Calculated properties

Crystal, Symmetry, Case, experiment, Functional, Calculated band gap [eV]
rubidium cadmium zinc fluoride Rb2CdZnF6, Fm-3m, -, -, CAM-B3LYP, 8.82
Be2ZnCdTe4, Pm, -, -, PBEsol, 1.64
magnesium zinc telluride Mg3Zn2Te5, I-4m2, -, -, B1WC, 2.50
zirconium rhenium tin sulfide ZrReSn2S8, C2/m, -, -, HSE06, 0.00
zinc-blende beryllium monosulfide, F-43m, -, band gap 5.5 eV, QSGW, 5.00
aluminum indium gallium arsenide Al2InGa2As5, Cm, biaxially strained by +1.2% in the (010) plane, -, HSE06, 1.31
NaGaAs, C2/m, -, -, HSE12, 0.85
mohite (dicopper tin trisulfide), -, -0.5% [001] uniaxial strain, -, HSE06, 0.54
rutile-type ZrO2, P42/mnm, +1% biaxial strain in the (001) plane, unstrained ZrO2 (P21/c): band gap 5.5 eV, PBEsol, 3.53
HgZnSTe, I212121, "[001] axis strained by +1.5%, remaining dimensions unchanged", -, DD-r2SCANH, 1.18
indium orthoniobate, F-43m, -, -, GW (G₀W₀@HSE06), 7.09
strontium magnesium zinc silicide SrMgZn2Si2, C2/m, -, -, HSE06, 0.00
Hf2TiSSe5, Cm, at 6 gigapascals, -, rVV10, 0.00
Cd3Mg2Se2Te3, R3m, -, -, HSE06, 1.37
CsRbThGeS4, P2/m, -, -, B1WC, 2.53
lithium metagermanate, Cmc21, -, optical gap 6.0 eV, HSE06, 5.65
zinc hafnium oxide ZnHfO3, R3c, -, -, evGW@r2SCAN, 6.16
intermetallic BaAg2Sn2, I4/mmm, biaxially strained by -0.75% in the (100) plane, -, r²SCAN, 0.00
In2Al2P3Sb, Amm2, -, -, HSE06, 1.28
KNa2Au3BiSb, R3m, -, -, SOGGA, 0.00
rock-salt CaO, Fm-3m, "+1.6% uniaxial strain along [110], other dimensions held", "unstrained CaO (Fm-3m): band gap 6.9 eV (direct, from optical data)", TPSSh, 4.66
intermetallic Ti2CoPb, F-43m, at the lattice parameters of Ti2CoAl, -, WC, 0.00
TiNH, F-43m, strained +4.5% in shear between [001] and [110], -, HSE06, 1.28
intermetallic Ca2AgPtIn4, Amm2, -, -, HSE06, 0.00